Simulation summary

r2SCAN meta-GGA run on Fe4Ni3 in #2, (221) face finished: r2SCAN energy change on adsorption of H2O without dissociation = -0.55 eV
r2SCAN+rVV10 run on BaSbO2Cl in #63 finished: electron density-of-states effective mass = 1.51 m_e, hole density-of-states effective mass = 6.23 m_e, smallest splitting between the lowest and next conduction bands near the conduction band minimum = 0.90 eV, electron effective mass in the lightest direction = 0.53 m_e, electron effective mass in the heaviest direction = 1.86 m_e, absolute CBM offset between spin channels = 0.00 eV
r2SCAN meta-GGA run on SrRhPtSn2 in #129 finished: enthalpy of formation = -0.80 eV/atom
HSE06 hybrid DFT run on Ga4SnSb2Se in #121 finished: calculated smallest direct gap = 0.67 eV
rev-vdW-DF2 run on Ge3Te4 in #166 finished: ρ_calc = 6.27 g cm⁻³, energy relative to competing phases = 30 meV atom⁻¹, DOS at EF = 0.64 per eV per atom
HSE06 hybrid DFT run on CdZn3Se4 in #215 finished: calculated smallest direct gap = 2.10 eV, calculated SOC-corrected band gap = 1.96 eV; vs measured: CdZn3Se4 (alloy, F-43m): band gap = 2.46 eV (film, 15 K, photoluminescence)
r2SCAN+rVV10 run on Bi2Mg4O9 in #165, (10-14) face finished: surface energy σ = 1.57 J/m2
the study of doping limits (r2SCAN, against HSE06's band edges) run on Ag2CdGeTe2S2 in #5 finished: n-type doping limit (E_CBM − EF) = 0.23 eV, lowest Fermi level attainable by p-type doping, referenced to the VBM = 0.29 eV